First-principles data

formula, space group, system, method, remark, result, measured
CaAlO₂, Pbam, -, r2SCAN, -, E_f -2.9 eV atom⁻¹, -
Ti₄FeC₃, Pmma, -, r2SCAN, the magnetic order is undecided, site magnetic moment (max.) 2.76 μ_B; magnetization 0.18 T; spin polarization ratio at the Fermi energy (absolute value) 11 %, -
Na₂CoAlO₄, R3̄m, -, HSE06, -, calculated minimum vertical gap between the valence and conduction bands 4.48 eV, -
Sc₄MnRh₆Si₆, Im3̄m, -, r2SCAN, -, net magnetic moment μ 0.0 μ_B/atom, -
Co₂TiSi, P6₃/mmc, -, r2SCAN, -, calculated density 6.50 g/cm^3; formation energy ΔE_cp relative to the most competing phases 191 meV per atom; E_coh 5.20 eV atom⁻¹; density of states at the Fermi energy 0.48 per eV per atom, -
La2CrO6, P-1, -, r2SCAN, -, calculated density 5.45 g/cm^3; E_coh 6.18 eV atom⁻¹, -
ScGa₂N₃, Pmn2₁, -, r2SCAN, -, E_f -1.1 eV atom⁻¹, -
PdGa₂Se₄, Fd3̄m, -, r²SCAN+rVV10, -, E_f -0.4 eV atom⁻¹, -
Cu2CdSiS4, Pmn21, -, r2SCAN, -, calculated density 4.31 g/cm^3; formation energy ΔE_cp relative to the most competing phases -17 meV per atom; E_coh 3.80 eV atom⁻¹, "density 4.2621 g/cm³ (low-temperature, orthorhombic, X-ray density)"
TiW₇, P4/mmm, -, r2SCAN, -, compression modulus 291 GPa, -
HoMnPS, P4/nmm, -, r²SCAN+rVV10, -, atomic volume 20 Å³ per atom, -
BeGa2SiN4, Pna21, -, r2SCAN, -, net magnetic moment μ 0.0 μ_B/atom, -
Ni₂MoO₅, P1̄, -, r²SCAN+U, -, atomic volume 12 Å³ per atom, -
NaNi₄O₈, C2/m, (203̄) facet, r2SCAN, -, γ_surf 0.9 J m-2, -
full-Heusler Co₂TiSn, -, -, PBEsol, -, site magnetic moment (max.) 1.03 μ_B; magnetization 0.43 T; spin polarization ratio at the Fermi energy (absolute value) 84 %; ferromagnetic stabilization energy relative to the lowest competing magnetic order 45 meV per magnetic atom, "ordered moment 1.03 μB (for Co, Moment per Co), net moment 0.492 μB/atom (at 5 K, by SQUID magnetometry, on a polycrystal)"
DyPtAu, Cmcm, -, r2SCAN, -, E_f -1.1 eV atom⁻¹, -
GaAlO₃, R32, -, r²SCANh, -, net magnetic moment μ 0.0 μ_B/atom, -
Y₄O₅, C2, -, r2SCAN, -, calculated minimum vertical gap between the valence and conduction bands 0.38 eV, -
Ti₅NiSb₃, P6₃/mcm, -, r2SCAN, -, E_f -0.6 eV atom⁻¹, -
BaV3NS4, P21/c, -, r2SCAN, -, calculated density 3.97 g/cm^3; formation energy ΔE_cp relative to the most competing phases 81 meV per atom; E_coh 5.10 eV atom⁻¹, -
potassium neodymium tetraphosphate, P2₁, -, r²SCAN0, -, E_f -2.7 eV atom⁻¹, -
CoTaO4, I41md, -, r²SCAN+U, -, E_f -2.3 eV atom⁻¹, -
MoRh₈, P6̄m2, -, r2SCAN, -, E_f -0.1 eV atom⁻¹, -
MgAu₂S₂, P1̄, -, r²SCAN+rVV10, -, calculated density 7.45 g/cm^3; formation energy ΔE_cp relative to the most competing phases 49 meV per atom; E_coh 3.79 eV atom⁻¹, -
ThFeC, P4₂/mmc, -, r2SCAN, -, site magnetic moment (max.) 2.10 μ_B; magnetization 0.00 T; spin polarization ratio at the Fermi energy (absolute value) 0.00 %; ferromagnetic stabilization energy relative to the lowest competing magnetic order -171 meV per magnetic atom, -
W7Mo, R-3m, -, r2SCAN, -, E_f 0.0 eV atom⁻¹, -
AlTi₃N₅, C2/m, -, r2SCAN, -, E_f -1.6 eV atom⁻¹, -
Eu₃Dy₂Si₃, C2/m, -, r2SCAN, -, calculated density 6.81 g/cm^3; formation energy ΔE_cp relative to the most competing phases 15 meV per atom; density of states at the Fermi energy 0.44 per eV per atom, -
SbO(PO₄), C2/c, (100) facet, r²SCAN+rVV10, -, γ_surf 1.3 J m-2, -
CoRhPd₂, P6̄m2, -, r2SCAN, -, shear modulus of elasticity 76 GPa; elastic modulus (E) 202 GPa, -
BiFeInTe4, P4/nmm, -, r²SCAN+rVV10, -, site magnetic moment (max.) 3.17 μ_B; magnetization 0.00 T; spin polarization ratio at the Fermi energy (absolute value) 0.00 %; ferromagnetic stabilization energy relative to the lowest competing magnetic order -196 meV per magnetic atom, -
BaZrNbSe5, P-1, -, r2SCAN, -, atomic volume 29 Å³ per atom, -